Computed values

Crystal	Space group	System	Method	ΔH<sub>f</sub> [eV per atom]	observed
Ba<sub>2</sub>O (barium oxide)	P4/nmm, tetragonal	-	r2SCAN+rVV10	-1.83	-
rhombohedral perovskite LaCoO<sub>3</sub>	-	nonmagnetic calculation	DFT (r2SCAN)	-2.54	LaCoO3 (R-3c): formation enthalpy = -1232 kJ/mol (powder, 298.15 K, acid solution calorimetry)